{"formula": "GaAl5O9", "sg": "P-3", "xc": "r2SCAN meta-GGA", "formation energy per atom [eV per atom]": -3.10}
{"formula": "Hf6BTe2", "sg": "P-62m", "xc": "r2SCAN meta-GGA", "formation energy per atom [eV per atom]": -0.46}
{"formula": "La5Si3Br", "sg": "P63/mcm", "xc": "r2SCAN+rVV10", "formation energy per atom [eV per atom]": -0.95}
{"formula": "VW2Co", "sg": "P4/mmm", "xc": "DFT (PBEsol)", "formation energy per atom [eV per atom]": 0.09}
{"formula": "TaW3", "sg": "Immm", "xc": "r2SCAN meta-GGA", "formation energy per atom [eV per atom]": -0.09}
{"formula": "TiTaC2", "sg": "R-3m", "xc": "r2SCAN meta-GGA", "formation energy per atom [eV per atom]": -0.90}
{"formula": "Ti8VReOs2B12", "sg": "P2/m", "xc": "DFT (PBEsol)", "formation energy per atom [eV per atom]": -0.96}
{"formula": "Pd4P", "sg": "Cmmm", "xc": "r2SCAN meta-GGA", "formation energy per atom [eV per atom]": -0.43}
{"formula": "calcium ferrite-type CaAl2O4", "sg": "Pnma", "xc": "r2SCAN meta-GGA", "formation energy per atom [eV per atom]": -3.31, "experiment": "CaAl2O4 (P21/c): formation enthalpy -560 kcal/mol, or -3.47 eV/atom (298 K)"}
{"formula": "Ti14Sn2O3", "sg": "C2/m", "xc": "r2SCAN meta-GGA", "formation energy per atom [eV per atom]": -1.09}
{"formula": "TaCoSi", "sg": "Pnma", "xc": "DFT (PBEsol)", "formation energy per atom [eV per atom]": -0.80}
{"formula": "HfTaC2", "sg": "R-3m", "xc": "r2SCAN meta-GGA", "formation energy per atom [eV per atom]": -0.93}
{"formula": "LuB3", "sg": "Pmc2_1", "xc": "r2SCAN meta-GGA", "formation energy per atom [eV per atom]": -0.60}
{"formula": "Ru2VGe", "sg": "Fm-3m", "xc": "r2SCAN meta-GGA", "formation energy per atom [eV per atom]": -0.42}
{"formula": "Sr3Al2O6", "sg": "I4/mmm", "xc": "r2SCAN meta-GGA", "formation energy per atom [eV per atom]": -3.17, "experiment": "Sr3Al2O6 (Pa-3): formation enthalpy -844.79 kcal/mol (298 K)"}
{"formula": "kesterite Cu2ZnSnS4", "xc": "r2SCAN meta-GGA", "formation energy per atom [eV per atom]": -0.57, "experiment": "formation enthalpy -468 kJ/mol (at 298 K, by reaction calorimetry from simple sulphides)"}
{"formula": "YBiHf2O8", "sg": "P2", "xc": "DFT (PBEsol)", "formation energy per atom [eV per atom]": -2.78}
{"formula": "Sc6Al2O", "sg": "Fm-3m", "xc": "r2SCAN meta-GGA", "formation energy per atom [eV per atom]": -0.96}
{"formula": "Hf6NiAlSb", "sg": "P-6", "xc": "r2SCAN meta-GGA", "formation energy per atom [eV per atom]": -0.46}
{"formula": "D023 HfAl3", "xc": "revTPSS", "formation energy per atom [eV per atom]": -0.42, "experiment": "formation enthalpy -148 kJ/mol (give or take 0.021, at 300 K, by direct drop calorimetry)"}
{"formula": "MgPd11P2", "sg": "P4/mmm", "xc": "r2SCAN meta-GGA", "formation energy per atom [eV per atom]": -0.46}
{"formula": "TaB", "sg": "Cmcm", "xc": "r2SCAN meta-GGA", "formation energy per atom [eV per atom]": -0.89}
{"formula": "La3MnN5", "sg": "I4/mcm", "xc": "r2SCAN meta-GGA", "formation energy per atom [eV per atom]": -1.25}
{"formula": "SiO2", "sg": "Pn-3m", "xc": "r2SCAN meta-GGA", "formation energy per atom [eV per atom]": -2.68, "experiment": "SiO2 (alpha, P3121): formation enthalpy -910.94 kJ/mol, or -3.1471 eV/atom (298 K)"}
{"formula": "Ti9C7", "sg": "P-31m", "xc": "r2SCAN meta-GGA", "formation energy per atom [eV per atom]": -0.95}
{"formula": "NbV2W7", "sg": "P2/m", "xc": "r2SCAN meta-GGA", "formation energy per atom [eV per atom]": -0.06}
{"formula": "W6RuC7", "sg": "R3m", "xc": "r2SCAN meta-GGA", "formation energy per atom [eV per atom]": 0.04}
{"formula": "Hf(CN2)2", "sg": "Pbcn", "xc": "r2SCAN meta-GGA", "formation energy per atom [eV per atom]": -0.63}
{"formula": "Mg2IrB2", "sg": "P4/mbm", "xc": "DFT (PBEsol)", "formation energy per atom [eV per atom]": -0.13}
{"formula": "V5B6", "sg": "Cmmm", "xc": "r2SCAN meta-GGA", "formation energy per atom [eV per atom]": -0.89}
{"formula": "Rh2HfIn", "sg": "Fm-3m", "xc": "r2SCAN meta-GGA", "formation energy per atom [eV per atom]": -0.85}
{"formula": "ErTaIr6", "sg": "P4/mmm", "xc": "r2SCAN meta-GGA", "formation energy per atom [eV per atom]": -0.67}